Computed values

* C12H4I4Te2S4 (space group P-1): HSE06+D3(BJ) average volume per atom 19.1 Å^3/atom
* Au2CdSiSe3Te (space group Cm): PBEsol average volume per atom 25.8 Å^3/atom
* YPb2 (space group I41/amd): r2SCAN average volume per atom 31.2 Å^3/atom [experimental value: YPb2 (Cmcm): volume 27.77 Å³/atom (diffraction)]
* Sb2As2Te3 (space group Pm), at 6 GPa: rev-vdW-DF2 average volume per atom 26.2 Å^3/atom
* bismuth selenide (BiSe2) (space group C2/m): r2SCAN+D3(BJ) average volume per atom 27.8 Å^3/atom
* Cd3HgS2Se2 (space group R3m): SevenNet-0 (machine-learned potential) average volume per atom 28.3 Å^3/atom
* Mg3Y3PtAuAl (space group P-6): PBEsol average volume per atom 22.1 Å^3/atom
* Hf6NO (space group P-3), -1% (0001) biaxial strain: r2SCAN average volume per atom 17.0 Å^3/atom
* C14H16N2O6 (space group P-1), at 8 GPa: r2SCAN+D3(BJ)-ATM average volume per atom 6.8 Å^3/atom [experimental value: C14H16N2O6 (P-1) at ambient pressure: volume 9.51 Å³/atom (298 K, diffraction)]
* intermetallic Pd3Ag2 (space group P4/mmm): HSEsol average volume per atom 15.3 Å^3/atom
* zirconium palladium platinum silicide (ZrPd2PtSi4) (space group Pm): MACE-MPA-0 (machine-learned potential) average volume per atom 15.8 Å^3/atom
* 1T-PtS2 (space group P-3m1): GFN1-xTB (tight binding) (remark: doubtful: it relaxed to a cell whose proportions differ from the given one's by over 8%) average volume per atom 16.1 Å^3/atom [experimental value: volume 18.26 Å³/atom (diffraction)]
* rubidium aluminum phosphide (RbAlP) (space group C2/m), +0.8% uniaxial strain parallel to [010]: PBEsol average volume per atom 25.3 Å^3/atom
* Mn2CoGe (space group P4/mmm), +3% biaxial strain in the (001) plane: MACE-MPA-0 (machine-learned potential) average volume per atom 12.5 Å^3/atom
* SnC (space group R3m): PBEsol average volume per atom 15.9 Å^3/atom
* intermetallic SrIn (space group Pm-3m): HSE12s average volume per atom 33.7 Å^3/atom
* scandium platinum arsenide (ScPt5As) (space group P4/mmm): PBEsol average volume per atom 15.9 Å^3/atom
* potassium niobium selenide (KNbSe2) (space group P63/mmc): PBEsol average volume per atom 22.2 Å^3/atom [experimental value: volume 22.34 Å³/atom (diffraction)]
* ruthenium gold oxide (RuAu2O5) (space group I4mm): vdW-DF2 average volume per atom 16.6 Å^3/atom
* NiO (space group R-3m), -0.75% uniaxial strain along [1-100]: r2SCAN average volume per atom 9.0 Å^3/atom [experimental value: unstrained NiO (Fm-3m): volume 9.11 Å³/atom (diffraction)]
* Nb2GaC MAX phase (space group P63/mmc), +2.4% uniaxial strain along [11-20]: r2SCAN average volume per atom 14.6 Å^3/atom
* vanadium titanium silicide (V2Ti3Si4) (space group P21/c): r2SCAN average volume per atom 14.4 Å^3/atom
* Mg2PbF6 (space group P-31m): LDA average volume per atom 13.1 Å^3/atom
* iron cobalt silicide (Fe3Co4Si) (space group I4/mmm): r2SCAN average volume per atom 11.2 Å^3/atom